DFT results

InAlAsSb [Pmm2], (100)-plane biaxial strain: -3.6% / AK13 / theoretical lowest direct bandgap: 1.269 eV
MgRhNi2C [P4/mmm] / SCAN / DOS within ~0.2 eV of EF: 0.629 states/eV per atom
Ti3Ni [P4/mmm] / rMS-RPBEl / formation energy per atom: -0.20 eV/atom
Bi2TeO6 [Ccce] / rMS-RPBEl / average volume per atom: 14.9 Å³ per atom
ZnIn2Se4 [R3m] / LDA+U / average volume per atom: 24.9 Å³ per atom [observed: ZnIn2Se4 (I-4): volume 26.60 Å³/atom (diffraction)]
HfScInAl [I4/mmm] / PBEsol / theoretical VBM–CBM gap: 0.00 eV
L12 MnPt3 [Pm-3m], +1.6% biaxial (110) strain at constant perpendicular cell length / WC / net magnetization: 1.07 μB per atom [observed: unstrained MnPt3 (Cu3Au type, Pm-3m): saturation moment per atom 1.01 μB (0 K, ordered state)]
Cs3RbAs4H4 [P1], at a pressure of 1 GPa / MACE-MPA-0+D3(BJ) (machine-learned potential) (remark: without LO-TO splitting) / top zone-centre optical mode: 1768 cm-1
TiNi3Li2 [P4/mmm] / HSE06 / theoretical VBM–CBM gap: 0.00 eV
Sr2Mn2OTe2F2 [I4/mmm] / PBEsol / net magnetization: 0.00 μB per atom
ordered AlAs0.5Sb0.5 [Pmm2] / PBEsol / hole conductivity effective mass (directional harmonic mean): 0.287 m0 / polycrystalline shear modulus in the Voigt-Reuss-Hill approximation: 33.25 GPa / modulus of elasticity (Hill average): 84.48 GPa / Poisson's ratio from the Hill-averaged bulk and shear moduli: 0.271 / Vickers hardness (empirical model): 5.020 GPa
Sr2TiNbO6 [I4/m], +3% uniaxial strain along [110], other dimensions held / PBEsol / DOS within ~0.2 eV of EF: 0.218 states/eV per atom / elastic strain energy: 10.48 meV/atom / axial stress under uniaxial loading (tensile positive): 8.663 GPa
Ag2Cu2TiTe4 [I-42m], (001)-plane biaxial strain: +0.75% / HSE06 / average volume per atom: 27.3 Å³ per atom
TaMo2Ga [P4/mmm] / PET-OMAD-S (machine-learned potential) / formation energy per atom: -0.07 eV/atom
InScO3 [Imma], at the lattice parameters of YScO3 / HSE06 (remark: without LO-TO splitting) / top zone-centre optical mode: 661 cm-1
ZrAs2O6F2 [P-3m1] / SevenNet-0+D3(BJ) (machine-learned potential) / average volume per atom: 15.7 Å³ per atom